Simulation summary

Compound & Space group & System & Theory & Remark & Static dielectric constant & observed \\
\hline
rhombohedral BaTiO3 & R3m & - & PBE & - & 31.5 & static permittivity = 500 (trigonal perovskite, 173 to 203 K, approximate, below 100 MHz) \\
InGaO3 & R3c & -3% biaxial strain in the (0001) plane & PBEsol & - & 13.2 & - \\
As1 Ga1 & F$\bar{4}$3m, cubic & constrained to the GaP lattice & PBE & doubtful & 13.7 & unstrained As1 Ga1 (F-43m): static permittivity = 13 (300 K) \\
wurtzite GaN & - & under uniaxial strain of +2% in the [1$\bar{1}$00] direction, other dimensions fixed & PBE & - & 11.3 & unstrained GaN (hexagonal, P63mc): static permittivity = 9 (298 K) \\
Ag1 F2 Li1 & R$\bar{3}$m, rhombohedral & -1% uniaxial strain parallel to [1$\bar{1}$00] & PBE & - & 8.5 & - \\
B1 LiH & - & - & PBEsol & - & 14.2 & static permittivity = 13.2 (298 K, lithium-6 isotope) \\
Mg1 O4 Sn3 & Amm2, orthorhombic & under biaxial strain of -0.8% in the (001) plane & PBE+D3(BJ) & - & 14.7 & - \\
Hf1 O4 Sn1 & Cmmm, orthorhombic & +3% uniaxial strain parallel to [100] & PBE & doubtful & 19.5 & - \\
Ca6 O8 Zr1 & Fm$\bar{3}$m, cubic & - & PBEsol & - & 13.8 & - \\
2H-ZnS & - & -2% uniaxial strain parallel to [11$\bar{2}$0] & PBEsol & - & 8.8 & unstrained ZnS (F-43m): static permittivity = 8.9 (300 K, oscillator fit to infrared reflectivity) \\
Al1 O6 Sc3 & R3, rhombohedral & - & PBE & - & 19.2 & - \\
Al2 As1 P1 & P3m1, trigonal & (0001) biaxial strain, ε$_∥$ = +2%, ε$_⊥$ = 0 & LDA & - & 11.3 & - \\
In1 O3 Sc1 & Cm, monoclinic & - & r2SCAN & - & 17.2 & - \\
β-GaS & P6$_3$/mmc, hexagonal & +1.5% uniaxial strain parallel to [1$\bar{1}$00] & PBE+D3(BJ) & - & 8.9 & unstrained GaS (P63/mmc): static permittivity = 8.63 (average over crystal directions) \\
AlIn3P4 & P-43m & +2% uniaxial strain along [110], other dimensions held & PBEsol & doubtful & 13.4 & - \\
ZrCoBi & F-43m & -0.75% uniaxial strain along [110] & PBEsol & - & 29.1 & - \\